As measured, TaRu (P4/mmm) has a volume of 15.37 Å³/atom (diffraction). DFT-r2SCAN predicts that TaRu (No. 166) has an atomic volume of 16 A^3/atom. DFT-PBEsol predicts that Cs₂LiInCl₆ (No. 166) (biaxially strained by +0.8% in the (0001) plane) has a conduction-band effective mass of 0.72 m_0. HSE06@PBE predicts that AlPS4 (P-42c) (+1% biaxial strain in the (001) plane) has a theoretical Eg (direct) of 3.878 eV. rigid-ion Morse (force field) gives NiO (No. 166) (biaxially strained by +3% in the (0001) plane) a strain-induced change in total energy of 18.42 meV/atom and an average in-plane stress (tensile positive) of 10.22 GPa. DFT-PBEsol gives TiMoRh₃Co₃ (No. 99) (biaxially strained by +1.6% in the (001) plane) a mean density of states in a window of roughly ±0.2 eV centred on EF of 0.861 states/eV per atom, a strain-induced change in total energy of 8.207 meV/atom and an average in-plane stress (tensile positive) of 6.302 GPa. PET-OMat-S (machine-learned potential) predicts that Cd₃Cu₃P₄ (No. 111) has an enthalpy of formation of 0.2 eV atom⁻¹. BLYP gives Sn₂GeSeTe₂ (No. 164) an atomic volume of 32 A^3/atom. DFT (LDA) predicts that MnSnN2 (P3m1) (-0.75% biaxial strain in the (0001) plane) has a total magnetic moment per atom of 0.5 μB/atom. As measured, YAlO3 (P63/mmc) has a volume of 12.34 Å³/atom (diffraction). SevenNet-l3i5+D3(BJ) (machine-learned potential) predicts that YAlO₃ (No. 155) has an atomic volume of 11 A^3/atom. GW (G0W0 from PBE) predicts that Cu₂GaAlO₄ (No. 164) (at the lattice parameters of Cu₂InAlO₄) has a theoretical Eg (direct) of 2.576 eV. DFT-PBE predicts that B1 ScP (pressure: 8 GPa) (remark: without LO-TO splitting) has a maximum zone-center phonon frequency (no LO-TO splitting) of 347 1/cm. DFT-PBEsol gives Hf2CN (R-3m) an atomic volume of 12 A^3/atom.